Simulation summary

| Compound | Symmetry | System | Theory | Result | experimental value |
|---|---|---|---|---|---|
| zinc hafnium nitride ZnHfN2 | No. 33 | - | hybrid DFT (HSE06) | calculated band gap 3.65 eV | - |
| Ti4SiN3 (10-10) | No. 194 | - | DFT (r2SCAN) | surface energy 1.65 J/m² | - |
| Sn3CrInZn7ON11 | No. 31 | - | r2SCAN with the gap of HSE06, with independent particles | film's extinction coefficient k at 193 nm 1.15; film's refractive index n at 193 nm 2.20 | - |
| Sn4GeSiSe3S5 | No. 1 | - | r2SCAN+rVV10 | net magnetic moment 0.00 μB per atom | - |
| MgAlO(BO3) | C2/m | - | DFT (r2SCAN) | density 3.22 g/cm³; cohesive energy 6.07 eV/atom | MgAlO(BO3) (sinhalite, Pnma): density = 3.48 g/cm³ (single crystal, natural gem, some iron) |
| ScSbTe | P4/nmm | (001) surface | DFT (r2SCAN) | work function 5.55 eV | - |
| CuCmO2 | No. 166 | - | r2SCAN+U | formation energy -2.43 eV per atom | - |
| Al2Ga2CsSb3Te2 | No. 115 | - | r2SCAN+rVV10 | formation energy -0.50 eV per atom | - |
| NaK2Te2I | No. 194 | - | r2SCAN+rVV10 | density 3.40 g/cm³; energy above competing phases 49 meV/atom; cohesive energy 2.72 eV/atom | - |
| CaSnN2 | Pca21 | - | HSE06, with r2SCAN's spin-orbit correction | calculated band gap in the photodiode 2.14 eV | - |
| Al2Be2CSe2S | No. 25 | - | DFT (r2SCAN) | density 3.53 g/cm³; energy above competing phases 41 meV/atom; cohesive energy 4.59 eV/atom | - |
| wurtzite lithium fluoride | No. 186 | - | r2SCAN, harmonic | lowest optical phonon at Γ (negative if imaginary) by r2SCAN 152 cm⁻¹; highest phonon at Γ without the LO shift by r2SCAN 547 cm⁻¹; lowest phonon among the waves that double the cell (negative if imaginary) by r2SCAN 108 cm⁻¹; most imaginary phonon (negative, or 0 if there is none) by r2SCAN 0 cm⁻¹; top of the phonon spectrum by r2SCAN 690 cm⁻¹; mean phonon frequency by r2SCAN 359 cm⁻¹ | LiF (Fm-3m): highest zone-centre phonon = 305.2 cm⁻¹ |
| CaBi2 intermetallic | No. 65 | - | r2SCAN, intrinsic part, bands filled at 300 K | spin Hall conductivity in r2SCAN 394 ħ/e S/cm; spin Hall conductivity in r2SCAN with the spin along its own flow 244 ħ/e S/cm | - |
| lutetium magnesium hafnium nitride LuMgHf2N4 | No. 74 | - | DFT (r2SCAN) | shear modulus 166 GPa; Young's modulus 398 GPa | - |
| indium tantalum molybdenum selenide In4Ta4MoSe10 | No. 164 | - | rev-vdW-DF2 | calculated band gap 0.00 eV | - |
| Rb2MgGeTe4 | C2/c | - | r2SCAN+rVV10 | shear modulus 7 GPa; Young's modulus 18 GPa | - |